## BaNb2O6 (C2/m)
SCAN results
remark: doubtful: it includes the strain energy of another functional's geometry
formation energy: -3.01 eV per atom

## Ba2SnS4 (No. 40)
r2SCAN-L results
volume: 30.3 Å³ per atom
expt.: Ba2SnS4 (Pna21): volume 29.54 Å³/atom (diffraction)

## SeP2O6F2 (P-3)
rVV10 results
elastic constant C13: 15.36 GPa
elastic constant C33: 30.73 GPa
elastic constant C44: 18.12 GPa
Poisson's ratio (Hill average): 0.186

## CaAl2O4 (P21/m), -1.2% uniaxial strain along [100]
GGA-PBEsol results
volume: 10.2 Å³ per atom
expt.: unstrained CaAl2O4 (P21/c): volume 12.73 Å³/atom (diffraction)

## Ti3Ru (No. 71), +2% biaxial strain parallel to (001), zero out-of-plane strain
GGA-PBEsol results
remark: without LO-TO splitting
highest zone-center phonon: 264 cm⁻¹

## Hf3ZrO8 (P2/m)
mBJ results
electron effective mass: 1.31 electron masses

## Pt5Pd (No. 123)
GGA-PBEsol results
resistivity times mean free path, ρλ (along c): 4.871 10⁻¹⁶ Ω m²

## titanite-type CaGe2O5 (No. 15), -2% (001) biaxial strain
PBEsol+D3(BJ) results
calculated band gap: 2.84 eV

## MgZnInSn (P3m1)
GGA-PBEsol results
resistivity times mean free path, ρλ (mean over directions): 11.85 10⁻¹⁶ Ω m²
resistivity times mean free path, ρλ (in the basal plane): 13.29 10⁻¹⁶ Ω m²
resistivity times mean free path, ρλ (along c): 9.729 10⁻¹⁶ Ω m²
Poisson's ratio (Hill average): 0.361
longitudinal speed of sound in a polycrystal: 3.342 km/s
transverse speed of sound in a polycrystal: 1.557 km/s

## ordered Zr0.5Ti0.5S2 (No. 164), -2.25% biaxial strain parallel to (0001), zero out-of-plane strain
r2SCAN+D3(BJ) results
energy relative to the unstrained cell: 13.04 meV/atom
mean in-plane stress, positive in tension: -4.410 GPa

## SrPt2Cd3 (No. 191)
mBEEF results
volume: 22.0 Å³ per atom

## TaPt2S3TeSe2 (Cm)
mBEEF results
density of states within about 0.4 eV of the Fermi level: 0.346 states/eV per atom

## HfTa3Rh4 (No. 8)
GGA-PBEsol results
volume: 15.9 Å³ per atom

## LaPtAl4Ge2 (No. 166), lattice fixed to that of LaNiAl4Ge2
SevenNet-l3i5 (machine-learned potential) results
lowest optical phonon at the zone centre (negative if imaginary): 54.83 cm⁻¹

## CaIn2SnO6 (No. 146), +0.75% (10-10) biaxial strain
MS-PBEl results
calculated smallest direct gap: 2.159 eV

## Na2AgCl3 (No. 71), -2% (001) biaxial strain
GGA-PBEsol results
calculated smallest direct gap: 2.915 eV